When GaAl3N3P (P3m1) is calculated with PBEsol, the theoretical band gap is 0.00 eV.
When GaAlB₂N₄ (P3m1) is calculated with r2SCAN, the theoretical band gap is 4.08 eV.
We ran HSE06@PBE on antifluorite dilithium sulfide (Fm3̄m) and found that its theoretical band gap is 4.32 eV.
When the (010) surface of InAlO3 (Cc) (9.2 Å film) is calculated with HSE06@PBE, the theoretical band gap is 3.68 eV.
We ran MS2 on orthorhombic manganese monophosphide and found that its theoretical band gap is 0.00 eV. Measurements on it find a band gap of 0 eV (a metal, no gap).
We ran PBE on Ag₂PdSn (100) (Pmmn) (t_film = 4.6 Å) and found that its theoretical band gap is 0.00 eV.
When GaAl₃B₂AsP₅ (Cm) is calculated with PBE, the theoretical band gap is 0.76 eV.
When WMo3Te3S2Se3 (Pm) is calculated with GW (G₀W₀@PBE), the theoretical band gap is 1.08 eV.